Computed values

Compound	Symmetry	System	Theory	Remark	Highest Γ-point phonon frequency [1/cm]	experimental value
HfS2	Pa-3	-	optB88-vdW	without LO-TO splitting	352	HfS2 (P-3m1): highest zone-centre phonon = 336 cm⁻¹ (single crystal, Raman scattering)
ZrSSe	P3m1, no. 156	+1.2% uniaxial deformation along [11-20]	optB88-vdW	without LO-TO splitting	303	-
TiHfCN	P4/mmm, no. 123	-	PBE	without LO-TO splitting	592	-
SnTaGe2	P3m1	-	PET-OMAD-S (machine-learned potential)	without LO-TO splitting	242	-
hexagonal close-packed metallic lithium	-	+5.4% shear, axes [11-20] and [1-100]	PBE	without LO-TO splitting	318	-
P2MoO8	Pnnm, no. 58	-	PET-OMat-S (machine-learned potential)	without LO-TO splitting	1223	-
alpha-elemental tin	Fd-3m, no. 227	-	WC	without LO-TO splitting	183	Sn (diamond cubic (alpha-Sn), Fd-3m): highest zone-centre phonon = 198 cm⁻¹ (film, 300 K, Raman spectroscopy)
NaYZn6P5	I4mm, no. 107	-	SevenNet-0 (machine-learned potential)	without LO-TO splitting	315	-
InRh	Pm-3m	on the lattice of MgRh	MACE-MPA-0 (machine-learned potential)	without LO-TO splitting	209	-
h-boron nitride	P6_3/mmc, no. 194	-1% uniaxial deformation along [1-100]	vdW-DF-cx	without LO-TO splitting	1416	unstrained BN (hexagonal, AA' stacking, P63/mmc): highest zone-centre phonon = 1367 cm⁻¹ (infrared spectroscopy)
TaZrTi2Si4	Pmmm, no. 47	-	PET-MAD-S 1.6 (machine-learned potential)	without LO-TO splitting	399	-
Ta2O5	Pmmn	+0.75% biaxial strain in the (001) plane	PET-OMat-S (machine-learned potential)	without LO-TO splitting	947	-